Simulation summary

Crystal	Symmetry	System	Theory	Remark	Result	experiment
Ti₃Al₅	Pmmm	uniaxial strain ∥ [100]: -2%	GGA-PBEsol	-	density of states within about 0.2 eV of the Fermi energy 0.569 states/eV per atom; E_strain 3.209 meV per atom; axial stress under uniaxial loading (tensile positive) -2.927 GPa	-
CuPt-ordered GaP₀.₅As₀.₅	-	-	MACE-MPA-0+D3(BJ) (machine-learned potential)	without LO-TO splitting	highest optical phonon frequency at Γ 348 1/cm	-
CdTi₂SnO₆	R3	-	SevenNet-0 (machine-learned potential)	-	compression modulus 91 GPa	-
ordered CdS₀.₆Se₀.₄	R3m	-	GGA-PBEsol	-	cell volume per atom 26 Å³/atom	-
Bi3SbSeTe5	Cm	-1% biaxial strain in the (100) plane	PBE+D3(BJ)	-	distance from selenium to the furthest atom in its first coordination sphere 2.898 Å; strain perpendicular to the (100) plane 1.142 %	-
WS2	-	sheet	GGA-PBEsol	-	electron band mass 0.30 m₀	-
Sc₂Al₃BN₆	P3m1	-	r²SCAN	-	directional harmonic mean hole mass ⟨1/mh*⟩⁻¹ 1.466 m₀	-
α-GaPO₄	P3₁21	uniaxial strain ∥ [112̄0]: -0.5%	PET-OMAD-S (machine-learned potential)	-	E_strain 0.062 meV per atom; axial stress under uniaxial loading (tensile positive) -0.280 GPa	-
W₂MoO₉	Cmmm	uniaxial strain ∥ [010]: -0.75%	GGA-PBE	-	E_strain 1.027 meV per atom; axial stress under uniaxial loading (tensile positive) -2.555 GPa	-
SrCaC2O6	Pmc21	+2.25% biaxial strain in the (001) plane	GGA-PBE	doubtful	electron band mass 1.26 m₀	-
PdFe	R3̄m	-	GGA-PBE	-	magnetization M 1.6 Bohr magnetons per atom	PdFe (disordered fcc, Fm-3m): saturation moment per atom 1.5 μB (298 K, atomically disordered)
MgCdZnTe₃	P3m1	under biaxial strain of +0.5% in the (0001) plane	GGA-PBE	without LO-TO splitting	highest optical phonon frequency at Γ 254 1/cm	-
W3MoO12	Cm	at 7.5 GPa	GGA-PBEsol	doubtful: the cells may differ in a second way, such as a distortion that only some of them made, so their differences needn't come from the stated change	theoretical lowest direct band-gap energy E_dir 1.135 eV	-
ordered GaSe₀.₆₂₅S₀.₃₇₅	P3m1	under biaxial strain of -0.5% in the (0001) plane	r2SCAN+D3(BJ)	-	cell volume per atom 23 Å³/atom	-
Sc₂In₃AlN₆	Pmm2	P = 2 GPa	GGA-PBEsol	-	cell volume per atom 11 Å³/atom	-
Sr₂CoB₂O₆	P2₁/c	-	PBE+U	-	formation energy per atom -2.8 eV atom⁻¹	-
Al2B3N5	R3m	-1.5% uniaxial strain along [0001]	GGA-PBEsol	-	average Poisson strain 0.225 %	-
lithiophilite (LiMnPO₄)	-	-	PW91	-	magnetization M 0.7 Bohr magnetons per atom	-
La2Al3In	Pmm2	-2% biaxial strain in the (001) plane	PET-OMAD-S (machine-learned potential)	-	E_strain 6.274 meV per atom; average in-plane stress (σxx + σyy)/2 (tensile > 0) -2.145 GPa	-
FePtGeSi	P2₁	-	PET-OMat-S (machine-learned potential)	-	cell volume per atom 14 Å³/atom	-
Lu₂CdS₄ thiospinel	-	-	HSE06@PBE	-	theoretical lowest direct band-gap energy E_dir 2.165 eV	band gap 2.5 eV (powder, 300 K, optical)
C	Fd-3m	-	non-SCC DFTB (tight binding)	-	modulus of rigidity (Hill average) 548.1 GPa; polycrystalline Young's modulus (Hill) 1194 GPa; structural energy difference relative to the R3̄ form -924.5 meV per atom; Poisson's ratio (Voigt–Reuss–Hill average) 0.089; HV (empirical estimate) 82.76 GPa	shear modulus 535.7 GPa (diamond), Young's modulus 1141 GPa (diamond), Poisson's ratio 0.07 (diamond, CVD), Vickers hardness 100 GPa (diamond, microhardness)
chalcopyrite MgSiN2	I-42d	+3% uniaxial strain along [110]	GGA-PBEsol	-	lowest zone-center optical phonon frequency (negative if imaginary) 272.1 1/cm	-
LiF	I4/mmm	-	rev-vdW-DF2	-	theoretical lowest direct band-gap energy E_dir 7.107 eV	LiF (Fm-3m): band gap 14.0 eV (approximate value)
Mg₂CuGeO₄	Cm	uniaxial strain ∥ [001]: -1.5%	optB88-vdW	-	theoretical energy band gap 0.0 eV	-
Ag₂PbGeS₄	C2/m	-	PET-OMat-S (machine-learned potential)	without LO-TO splitting	highest optical phonon frequency at Γ 242 1/cm	-
WSnS₄	Imma	uniaxial strain ∥ [010]: +1%	LAK	-	density of states within about 0.4 eV of the Fermi energy 0.345 states/eV per atom	-
Cd₅ZnS₅Se	P2	uniaxial strain ∥ [001]: +1.5%	LDA	-	directional harmonic mean hole mass ⟨1/mh*⟩⁻¹ 0.230 m₀	-
YSc₂InN₄	R3m	under biaxial strain of +1.5% in the (0001) plane	PET-MAD-S 1.6 (machine-learned potential)	-	E_strain 7.062 meV per atom; average in-plane stress (σxx + σyy)/2 (tensile > 0) 5.863 GPa	-
BiI	P6₃/mmc	-	vdW-DF-cx	-	theoretical energy band gap 0.0 eV	BiI (C2/m): band gap 0.17 eV (roughly, a direct gap, at 80 K, by angle-resolved photoemission, on a single crystal)
Fe₂Co₂Pd₃Ni	P2/m	-	GGA-PBE	-	density of states within about 0.2 eV of the Fermi energy 0.910 states/eV per atom; electron spin polarization in an energy window around EF -69.59 %; maximum local spin moment 2.952 μB	-
SnGeO4	P21/c	+1.6% biaxial strain in the (001) plane, other dimensions held	rigid-ion Morse (force field)	-	lowest zone-center optical phonon frequency (negative if imaginary) 68.68 1/cm	-